DFT results

We ran PET-OMat-S (machine-learned potential) on TaMoNiPt in Pmmm and found that its average volume per atom is 15 Å³/atom.

We ran PET-OMat-S (machine-learned potential) on W5Ru3 in #65 and found that its average volume per atom is 15 Å³/atom.

We ran r2SCAN+rVV10 on germanium diselenide in #186 (ε_biax = -3% in the (0001) plane) and found that its average volume per atom is 22 Å³/atom.

We ran DFT (PBEsol) on Rh5Cd in #123 and found that its average volume per atom is 14 Å³/atom.

When dicobalt carbide in #58 is calculated with HISS, the average volume per atom is 8 Å³/atom. Measurements on it find a volume of 9.38 Å³/atom (diffraction).

We ran DFT (r2SCAN) on Cu2CdSnSSe3 in #8 (uniaxially strained by +2% along [010]) and found that its average volume per atom is 24 Å³/atom.

When Y2LuAlO in P4/mmm is calculated with optB86b-vdW, the average volume per atom is 20 Å³/atom.

We ran DFT (r2SCAN) on zinc blende scandium mononitride and found that its average volume per atom is 14 Å³/atom. In the lab, ScN (Fm-3m) shows a volume of 11.46 Å³/atom (diffraction).

When InAuNiSn in #156 is calculated with PET-OMat-S (machine-learned potential), the average volume per atom is 20 Å³/atom.

We ran DFT (PBEsol) on Bi8PdRh3 in #12 and found that its average volume per atom is 24 Å³/atom.

We ran non-SCC DFTB (tight binding) on silicon dioxide in #14 (ε_biax = -1.5% in the (100) plane) and found that its average volume per atom is 13 Å³/atom. Measurements on unstrained SiO2 (P3121) find a volume of 12.58 Å³/atom (diffraction).

We ran DFT (r2SCAN) on cesium hydrogen sulfide in #11 (ε_biax = -1% in the (010) plane) and found that its average volume per atom is 31 Å³/atom.

We ran rSCAN on rock salt zirconium monocarbide and found that its average volume per atom is 13 Å³/atom. Experiment gives it a volume of 12.98 Å³/atom (298 K, diffraction).

When Cs2Mg2Si2O7 in P-31m is calculated with MACE-MPA-0 (machine-learned potential), the average volume per atom is 13 Å³/atom.

When In3GaNAs3 in #160 is calculated with hybrid DFT (HSE06), the average volume per atom is 24 Å³/atom.

When Ga3AlP3Sb in R3m is calculated with GFN1-xTB (tight binding), the average volume per atom is 23 Å³/atom.

We ran MACE-MPA-0+D3(BJ) (machine-learned potential) on SnZr2Se3S3 in #1 and found that its average volume per atom is 24 Å³/atom.

We ran DFT (r2SCAN) on Cd2Ag3 in #71 (uniaxially strained by -1.5% along [001]) and found that its average volume per atom is 18 Å³/atom.

We ran rev-vdW-DF2 on TiWCoPt in Pmmm and found that its average volume per atom is 14 Å³/atom.

When chalcopyrite CuBSe2 is calculated with rVV10, the average volume per atom is 18 Å³/atom.

We ran DFT (r2SCAN) on Ba3Lu4O9 in R3 and found that its average volume per atom is 16 Å³/atom. Experimentally, it has a volume of 16.24 Å³/atom (diffraction).

We ran DFT (PBEsol) on Mg2ZnCdTe4 in Pm (+1.2% biaxial strain in the (001) plane) and found that its average volume per atom is 33 Å³/atom.

When Be4SiGe in R-3m is calculated with DFT (r2SCAN), the average volume per atom is 13 Å³/atom.

When IrSbTe in #198 is calculated with DFT (r2SCAN), the average volume per atom is 22 Å³/atom.